Simulation summary

compound & symmetry & case & theory & remark & net magnetic moment μ [μB per atom] & measured \\
\hline
Cr$_4$WC$_4$N & R$\bar{3}$m & - & TM & - & 0.8 & - \\
Ba3FeSn2O9 & P-3m1 & -1.6% uniaxial strain along [11-20] & GGA-PBEsol & - & 0.3 & - \\
UPSe & P4/nmm & - & HSE & - & 0.9 & UPSe (I4/mmm): saturation moment per atom 0.3433 μB (5 K, spontaneous moment from easy-axis magnetisation) \\
ordered VSe$_{1.5}$Te$_{0.5}$ & R3m & constrained to the Mo$_2$Se$_3$Te lattice & LDA & - & 0.3 & - \\
Co$_2$Mg$_3$ & P$\bar{3}$m1 & constrained to the Co$_2$In$_3$ lattice & rMS-RPBEl & - & 0.6 & - \\
Mg$_2$MoInO$_6$ & R3 & under biaxial strain of +2% in the (0001) plane, other dimensions fixed & HSE & - & 0.1 & - \\
LuCu$_2$O$_4$ & I4$_1$/a & - & BEEF-vdW & - & 0.1 & - \\
Mn$_3$FePdNi$_3$ & P4mm & - & r²SCAN & - & 2.2 & - \\
UPS & P4/nmm & - & PBEsol+U & - & 0.7 & saturation moment per atom 0.3467 μB (5 K, spontaneous moment from easy-axis magnetisation) \\
Fe$_2$Ni$_5$Pd$_5$ & Pmmm & Pmmm ordering, 67% unlike pairs & GGA-PBEsol & - & 0.9 & - \\
gupeiite (Fe$_3$Si) & - & - & HSEsol & - & 2.0 & saturation moment per atom 1.27 μB (D0_3, 6.5 K, bulk, prepared at 800 C) \\
TiFeN & P4/nmm & 90° spiral magnetic order & r²SCAN & - & 0.0 & - \\
Gd2BiO2 & I4/mmm & +2% biaxial strain in the (001) plane, other dimensions held & GGA-PBEsol & - & 2.8 & - \\
fergusonite GdNbO$_4$ & - & (001)-plane biaxial strain: +3% & HSE & - & 1.2 & - \\
Mn$_5$B$_6$ & Cmmm & ferromagnetic configuration & HSE & - & 1.3 & - \\
Sc4TiAsTe2 & P2/m & - & GGA-PBEsol & not the ground state & 0.3 & - \\
CoPt2Ni5 & Cmmm & - & OFR2 & - & 0.7 & - \\
RhNi$_3$Cu$_4$ & I4/mmm & - & WC & - & 0.2 & - \\
PuIn$_3$ & P4/mmm & (001)-plane biaxial strain: +2.4% & GGA-PBEsol & not the ground state & 0.0 & - \\
CrWTiHf2N5 & Imm2 & - & r²SCAN & - & 0.2 & - \\
MnIrO$_4$ & P2$_1$ & - & rVV10+SOC & - & 0.4 & - \\
Y$_6$IrO$_{12}$ & R$\bar{3}$ & - & HSE & - & 0.2 & - \\
L12 Fe$_3$Ge & - & ++− spin pattern & r²SCAN & - & 0.8 & Fe3Ge (cubic L1_2 (ε1), Pm-3m): saturation moment per atom 1.65 μB (0 K) \\
ZrNi$_2$Cd$_3$ & P6/mmm & constrained to the ZrNi$_2$Zn$_3$ lattice & LDA & - & 0.0 & - \\
Mn4Fe2GeSi & P-4m2 & -3.6% biaxial strain in the (001) plane & TM & doubtful & 0.5 & - \\
Rb3RhO4 & I4/mmm & - & HSE & - & 0.2 & - \\
NiCO$_5$ & P1 & udud magnetic order & rVV10 & - & 0.0 & - \\
URh2Ge2 & I4/mmm & +2.4% uniaxial strain along [100], other dimensions held & HSE12s & - & 0.0 & - \\
Ba$_2$HfFeO$_6$ & Fm$\bar{3}$m & - & HSE12 & - & 0.2 & - \\
Pd$_4$CoIr$_7$ & C2 & - & v2-sregTM & - & 0.2 & - \\
MnFeCo6 & Cmmm & - & GGA-PBEsol & doubtful & 0.9 & - \\
Ba$_2$IrScO$_6$ & P4/mmm & P4/mmm ordering, 67% unlike pairs & GGA-PBEsol & - & 0.0 & - \\